{"compound": "SrZnGe2O6", "space_group": "R-3", "method": "r2SCAN+D3(BJ)-ATM", "static ε_r": 9.7}
{"compound": "Zr3S2Se2Te2", "space_group": "P-3m1", "system": "(0001) biaxial strain, ε = -2%", "method": "BEEF-vdW", "density of states within about 0.2 eV of the Fermi energy [states/eV per atom]": 0.262, "strain energy per atom [meV per atom]": 8.329, "average of the two in-plane principal stresses (tension taken as positive) [GPa]": -2.364}
{"compound": "C6H8Br4Hg2N2", "space_group": "P-1", "system": "in the C6H8Cl4Hg2N2 lattice", "method": "rVV10", "G_H [GPa]": 6.03, "E_VRH [GPa]": 16.74, "ν (Hill average)": 0.389}
{"compound": "TaMoCN", "space_group": "P3m1", "system": "ordered P3m1 structure with 19% unlike-atom pairs", "method": "PET-MAD-S 1.6 (machine-learned potential)", "formation energy from the elements [eV atom⁻¹]": -0.57}
{"compound": "RaMgBiH (radium magnesium bismuth hydride)", "space_group": "P3m1", "method": "HSE06 hybrid DFT", "conduction-band effective mass [m_0]": 0.22}
{"compound": "CaLaAuGa intermetallic", "space_group": "P-43m", "method": "PET-OMat-S (machine-learned potential)", "highest Γ-point phonon frequency of the simulation cell [cm^-1]": 178.7, "E − E(F-43m ordering) [meV per atom]": 33.96}
{"compound": "In7Pb5 intermetallic", "space_group": "Pmm2", "system": "(001) biaxial strain, ε = +1.5%", "method": "HISS", "theoretical E_g [eV]": 0.00}
{"compound": "Mg2SnGeO6", "space_group": "C2/m", "method": "r2SCAN meta-GGA", "formation energy from the elements [eV atom⁻¹]": -2.22}
{"compound": "PdCu4Ag2In2 intermetallic", "space_group": "C2/m", "method": "vdW-DF-C09", "remark": "doubtful: it includes the strain energy of another functional's geometry", "formation energy from the elements [eV atom⁻¹]": -0.02}
{"compound": "ordered Hf0.5Ti0.5Tl2Al3", "space_group": "I-42m", "method": "HSE06 hybrid DFT", "theoretical E_g [eV]": 0.00}
{"compound": "AgHoO2 (silver holmium oxide)", "space_group": "R-3m", "system": "in the NaHoO2 lattice", "method": "DFT (PBEsol)", "total magnetic moment per atom [μB/atom]": 1.00}
{"compound": "Ge3Bi2Te6", "space_group": "R3m", "system": "uniaxially strained by -0.75% along [11-20]", "method": "rVV10", "volume per atom [A^3/atom]": 32.3, "lab value": "unstrained Ge3Bi2Te6 (R3m): volume = 28.37 Å³/atom (diffraction)"}
{"compound": "Mn4FeGe (manganese iron germanide)", "space_group": "Cmmm", "method": "DFT (PBEsol)", "remark": "doubtful", "frequency of the lowest Γ-point optical mode (negative values denote imaginary frequencies) [cm^-1]": 129.6}
{"compound": "Zn4SnSiO8", "space_group": "P3m1", "method": "BLYP+D3", "formation energy from the elements [eV atom⁻¹]": -1.75}
{"compound": "Pd7Ge", "space_group": "Fm-3m", "system": "+2.4% biaxial strain in the (001) plane, other dimensions held", "method": "optB88-vdW", "density of states within about 0.2 eV of the Fermi energy [states/eV per atom]": 1.375}
{"compound": "CdSnGePAs", "space_group": "P1", "method": "DFT (PBEsol)", "volume per atom [A^3/atom]": 23.5}
{"compound": "Cr3Co", "space_group": "Cmcm", "method": "r2SCAN meta-GGA", "remark": "doubtful", "density of states within about 0.2 eV of the Fermi energy [states/eV per atom]": 0.588, "electron spin polarization in an energy window around E_F [%]": 71.82, "maximum site-projected spin moment [Bohr magnetons]": 2.040}
{"compound": "Y3AsS3", "space_group": "Cm", "system": "in the In3AsS3 lattice", "method": "HSE06 hybrid DFT", "theoretical lowest direct band-gap energy E_dir [eV]": 2.393, "median energy of optical transitions [eV]": 6.060}
{"compound": "ScGeNO2", "space_group": "Imma", "method": "HSE06 hybrid DFT", "strong-absorption onset (α = 10 μm⁻¹) [eV]": 4.161, "R(589 nm) [%]": 15.95, "589 nm refractive index": 2.330, "589 nm extinction coefficient": 0.000, "193 nm refractive index": 2.631, "193 nm extinction coefficient": 1.167}
{"compound": "La3RuPb intermetallic", "space_group": "Pm-3m", "method": "DFT (PBEsol)", "frequency of the lowest Γ-point optical mode (negative values denote imaginary frequencies) [cm^-1]": 31.67}
{"compound": "KBaMo6Se6 (potassium barium molybdenum selenide)", "space_group": "P-6", "method": "DFT (PBEsol)", "density of states within about 0.4 eV of the Fermi energy [states/eV per atom]": 0.340}
{"compound": "Na2CdGeS4", "space_group": "I-42m", "method": "AM05", "volume per atom [A^3/atom]": 25.2}
{"compound": "Cu2CdSnS3Se", "space_group": "Cm", "system": "ordered Cm structure with 50% unlike-atom pairs", "method": "PET-OMAD-S (machine-learned potential)", "bulk elastic modulus [GPa]": 63}
{"compound": "AlVCl4I2", "space_group": "C2/m", "system": "in the VCrCl4I2 lattice", "method": "r2SCAN+rVV10", "total magnetic moment per atom [μB/atom]": 0.25}
{"compound": "LiTaS3 (lithium tantalum sulfide)", "space_group": "Pnma", "system": "(010) biaxial strain, ε = +1%", "method": "GW (G₀W₀@r2SCAN)", "theoretical lowest direct band-gap energy E_dir [eV]": 1.601}
{"compound": "Pd6AuCu", "space_group": "P4/mmm", "method": "SOGGA", "volume per atom [A^3/atom]": 14.3}
{"compound": "Y2VAsO8", "space_group": "I-4", "method": "HSE06 hybrid DFT", "theoretical E_g [eV]": 4.62}
{"compound": "TeS2", "space_group": "P-3m1", "method": "r2SCAN-L", "remark": "doubtful: it includes the strain energy of another functional's geometry", "relative energy E_rel (reference: P212121 structure) [meV per atom]": -36.95}
{"compound": "NiCu4Al2 intermetallic", "space_group": "R-3m", "method": "SevenNet-0 (machine-learned potential)", "formation energy from the elements [eV atom⁻¹]": -0.14}
{"compound": "FeSn2 intermetallic", "space_group": "Fddd", "method": "HSE06 hybrid DFT", "volume per atom [A^3/atom]": 20.3, "lab value": "FeSn2 (I4/mcm): volume = 18.92 Å³/atom (295 K, diffraction)"}
{"compound": "CO2", "space_group": "Pnma", "method": "mTASK", "orientationally averaged effective hole mass (harmonic average) [m_0]": 4.086}
{"compound": "InScN2", "space_group": "P3m1", "method": "r2SCAN+rVV10", "volume per atom [A^3/atom]": 14.0}